Measurements on TaIr (Pmma) find a volume of 15.47 Å³/atom (diffraction). When TaIr (Pm-3m) is calculated with LDA, the volume per atom is 15.7 Å³ per atom. We ran LAK on K$_{2}$TlInSb$_{2}$ (Cm, No. 8) and found that its volume per atom is 39.9 Å³ per atom. When K$_{3}$NbO$_{4}$ (I$\bar{4}$2m, No. 121) is calculated with SevenNet-l3i5 (machine-learned potential), the volume per atom is 22.4 Å³ per atom. When CdO (Fm-3m) is measured, the volume is 12.95 Å³/atom (diffraction). When monteponite (CdO) is calculated with r2SCAN+D4, the volume per atom is 13.1 Å³ per atom. When Hf$_{3}$Zr$_{2}$VN$_{6}$ (P3m1, No. 156) is calculated with r2SCAN, the volume per atom is 11.3 Å³ per atom. When Fe$_{3}$CoNi$_{12}$ (P4/mmm, No. 123) is calculated with PBEsol, the volume per atom is 10.6 Å³ per atom. We ran PET-OMat-S (machine-learned potential) on PuPd$_{2}$Si$_{2}$ (I4/mmm, No. 139) and found that its volume per atom is 17.3 Å³ per atom. We ran SevenNet-0 (machine-learned potential) on YAl$_{2}$Ga$_{6}$ (P6/mmm, No. 191) and found that its volume per atom is 18.5 Å³ per atom. We ran PBEsol on Sr$_{3}$CaAg$_{8}$ (C2, No. 5) (at 0.5 GPa) and found that its volume per atom is 23.8 Å³ per atom. As measured, unstrained Sc3InN (Pm-3m) has a volume of 17.60 Å³/atom (diffraction). We ran LDA on inverse perovskite Sc$_{3}$InN (+1.5% uniaxial strain along [001]) and found that its volume per atom is 16.8 Å³ per atom. We ran PBEsol on Al$_{3}$Si$_{5}$N$_{9}$O (Pbcm, No. 57) and found that its volume per atom is 10.2 Å³ per atom. When Si2HCl5 (P21/c) is calculated with rVV10, the volume per atom is 25.4 Å³ per atom.